Simulation summary

PET-MAD-S 1.6 (machine-learned potential) predicts that Ag2SnSiTe4 (#40) has an atomic volume of 33.7 Å^3/atom. rVV10 gives CH4N2Se (#62) an atomic volume of 11.8 Å^3/atom. SevenNet-0 (machine-learned potential) gives Y4Co2Sn5 (C2/m) an atomic volume of 23.7 Å^3/atom. PBEsol gives ZnS (P63mc) an atomic volume of 19.2 Å^3/atom. As measured, it has a volume of 19.78 Å³/atom (16-layer polytype, diffraction). rigid-ion Morse (force field) gives ilmenite-type MnGeO3 (#148) (-0.5% biaxial strain in the (0001) plane) an atomic volume of 10.5 Å^3/atom. Measurements on unstrained MnGeO3 (Pbca) find a volume of 12.20 Å³/atom (diffraction). LDA predicts that Zn5S4Te (#82) has an atomic volume of 20.0 Å^3/atom. GFN1-xTB (tight binding) predicts that InGa4Al2N7 (#160) has an atomic volume of 13.4 Å^3/atom. r2SCAN gives La3YLu2O9 (P3m1) (-3% biaxial strain in the (10-10) plane) an atomic volume of 14.5 Å^3/atom. HSE06 gives NbAu5 (#65) (+2% biaxial strain in the (001) plane) an atomic volume of 17.7 Å^3/atom. r2SCAN predicts that CuBr3 (#166) has an atomic volume of 26.3 Å^3/atom. PBEsol predicts that Sc2Sb2Se3Te3 (#44) has an atomic volume of 26.4 Å^3/atom. rVV10 gives CO2-III (#64) (at 0.5 GPa) an atomic volume of 13.4 Å^3/atom. Experiment gives CO2 (Pa-3) at ambient pressure a volume of 14.82 Å³/atom (150 K, diffraction). r2SCAN+SOC gives Nb6MgPd3 (#38) an atomic volume of 17.1 Å^3/atom. PBEsol gives Cu3Ni3Sn2 (#6) (-2.4% biaxial strain in the (010) plane) an atomic volume of 12.7 Å^3/atom. r2SCAN gives In2Al4As5Sb (P3m1) (at 4 GPa) an atomic volume of 24.4 Å^3/atom. PET-OMat-S (machine-learned potential) gives Zr4NiSi4 (#12) an atomic volume of 16.8 Å^3/atom. r2SCAN gives Y2Sc3Ga2N7 (#107) an atomic volume of 12.1 Å^3/atom. r2SCAN predicts that Ni2Cu3Ag3Al2 (#6) has an atomic volume of 13.8 Å^3/atom. r2SCAN predicts that Ag5SbS4 (C2/m) (-1% uniaxial strain along [100]) has an atomic volume of 20.1 Å^3/atom. Experimentally, unstrained Ag5SbS4 (Cmc21) has a volume of 21.06 Å³/atom (diffraction). MACE-MPA-0+D3(BJ) (machine-learned potential) gives WMo3Se8 (#187) (-2% biaxial strain in the (0001) plane) an atomic volume of 19.8 Å^3/atom. HSE06 gives In4SeS (#38) (+1.5% biaxial strain in the (001) plane) an atomic volume of 26.6 Å^3/atom. MACE-MPA-0 (machine-learned potential) predicts that CrNi6Sb (P4/mmm) (+0.8% uniaxial strain along [110]) has an atomic volume of 12.1 Å^3/atom. HSE06 predicts that Rb3KNa2Li2Te4 (Fmm2) has an atomic volume of 34.7 Å^3/atom. r2SCAN+rVV10 gives Zr2Mo3Ni (#166) an atomic volume of 17.0 Å^3/atom. PBEsol predicts that La4Ge2SSe (#65) has an atomic volume of 27.6 Å^3/atom. r2SCAN gives HfGeO4 (#8) an atomic volume of 12.7 Å^3/atom. Measurements on HfGeO4 (I41/a) find a volume of 10.34 Å³/atom (diffraction). r2SCAN gives SrIrGe3 (#107) (+1.5% uniaxial strain along [110]) an atomic volume of 20.4 Å^3/atom. rev-vdW-DF2 gives Mg2CdSn3O6 (#8) an atomic volume of 17.7 Å^3/atom. PET-OMat-S (machine-learned potential) predicts that Ca2Ni4AgSn3 (#115) has an atomic volume of 19.8 Å^3/atom. PBEsol predicts that Pd6NiAg (#123) has an atomic volume of 14.3 Å^3/atom. rVV10 gives C7H8S (#4) (+1.2% biaxial strain in the (010) plane) an atomic volume of 10.2 Å^3/atom. PBEsol gives GeSiC (#46) (at 3 GPa) an atomic volume of 13.1 Å^3/atom.